In the lab, CdF2 (Fm-3m) shows a highest zone-centre phonon of 315 cm⁻¹ (300 K, Raman scattering). Within r2SCAN meta-GGA, cubic cadmium fluoride (remark: without LO-TO splitting) is found to have a highest-frequency Γ mode without LO–TO splitting of 319 1/cm.